First-principles data

NbMg (Pm-3m) by GGA-PBE -> N(E) within ~0.2 eV of EF 1.150 states/eV per atom, average band velocity magnitude at EF 3.330 10⁵ m/s
AlP (P-6m2) by GGA-PBEsol -> N(E) within ~0.2 eV of EF 0.312 states/eV per atom, average band velocity magnitude at EF 11.46 10⁵ m/s, total energy per atom referenced to the wurtzite (B4) structure 405.2 meV/atom
orthorhombic VTi2WO8 (C222, orthorhombic), uniaxial [010] strain of +1.2% by GGA-PBEsol -> unit-cell parameter a 5.454 Å, lattice constant b 9.232 Å, cell parameter along the c axis 5.455 Å, theoretical density 5.543 g/cm³, average nearest-neighbor distance 1.920 Å, minimum distance from V to its nearest neighbors 1.970 Å
GaFeO3 (R32), +2.4% biaxial strain in the (11-20) plane by GGA-PBE (remark: not the ground state) -> volume per atom 11 A^3/atom
hexagonal Hg (P6/mmm, hexagonal), uniaxial [0001] strain of -1.6% by r2SCAN meta-GGA -> average transverse strain 0.329 %
tetragonal FeAlNi2 (P4/mmm, tetragonal), in the unit cell of Ni2MnFe by revPBE -> N(E) within ~0.2 eV of EF 0.734 states/eV per atom, average band velocity magnitude at EF 3.373 10⁵ m/s, spin polarisation near the Fermi level -43.85 %, largest atomic spin magnetic moment 2.745 Bohr magnetons
tetragonal Si5CGe4 (I-4m2, tetragonal), -1% isotropic strain within the (001) plane by GGA-PBE -> volume per atom 19 A^3/atom
rhombohedral CSi6 (R3m, rhombohedral) by GGA-PBE -> theoretical density 2.450 g/cm³, average nearest-neighbor distance 2.172 Å, unit-cell parameter a 3.656 Å, cell parameter along the c axis 63.42 Å, average C-site bond length (4 nearest neighbors) 2.113 Å
CoNiPAs (Pmm2) by GGA-PBEsol -> volume per atom 13 A^3/atom
cubic perovskite HgCsF3 (Pm-3m, cubic), +1.2% isotropic strain within the (001) plane by PET-OMat-S (machine-learned potential) -> volume per atom 21 A^3/atom [experimental value: unstrained HgCsF3 (Pm-3m): volume 19.09 Å³/atom (diffraction)]
SrHfO3 (P4/mbm) by MACE-MPA-0 (machine-learned potential) -> volume per atom 14 A^3/atom
rhombohedral FeCr3O6 (R3, rhombohedral) by PBEsol+U -> magnetic moment 0.2 μ_B/atom
triclinic ordered Mg0.25Cd0.5Hg0.25S (P1, triclinic), P1 ordered phase, 56% dissimilar pairs by GGA-PBEsol -> ΔE vs. Cm order -0.186 meV/atom
chalcopyrite MgSiP2 by GGA-PBEsol -> volume per atom 21 A^3/atom [experimental value: volume 20.65 Å³/atom (diffraction)]
monoclinic CrFeSiGe (P21, monoclinic) by GGA-PBEsol -> ΔHf -0.3 eV atom⁻¹
tetragonal GaLaSrO4 (I4mm, tetragonal), -1% isotropic strain within the (100) plane by GGA-PBE -> volume per atom 14 A^3/atom
rhombohedral In4C2Ge (R3m, rhombohedral) by DFT-LDA -> volume per atom 20 A^3/atom
alpha-MnTe (P63/mmc, hexagonal) by SCAN -> largest atomic spin magnetic moment 4.155 Bohr magnetons [experimental value: ordered moment 5 μB (NiAs type, for Mn)]
Ta2O5 (Cmmm) by SevenNet-0 (machine-learned potential) -> volume per atom 14 A^3/atom [experimental value: Ta2O5 (Pmmm): volume 12.73 Å³/atom (diffraction)]
trigonal ordered HfSe0.5Te1.5 (P3m1, trigonal) by GGA-PBE -> N(E) within ~0.2 eV of EF 0.260 states/eV per atom
rhombohedral Mg2PI (R3m, rhombohedral) by GGA-PBEsol -> electron band mass 0.18 m0
trigonal Nb2MgPbSr2O9 (P-3m1, trigonal), under 15 GPa pressure by GGA-PBE -> volume per atom 12 A^3/atom
delta′-NbN, under 20 GPa pressure by GGA-PBE -> unit-cell parameter a 2.928 Å, cell parameter along the c axis 5.461 Å, theoretical density 8.760 g/cm³, average nearest-neighbor distance 2.173 Å, minimum distance from N to its nearest neighbors 2.173 Å, maximum first-shell bond length around nitrogen 2.173 Å [experimental value: NbN (hexagonal) at ambient pressure: density 8.43 g/cm³; NbN (hexagonal, P63/mmc) at ambient pressure: a = 2.968, c = 5.548 Å]
Cd5HgSe6 (Cm), +2.4% uniaxial strain along [100] by GGA-PBEsol -> strain energy per atom 2.052 meV/atom, uniaxial stress (tension positive) 1.040 GPa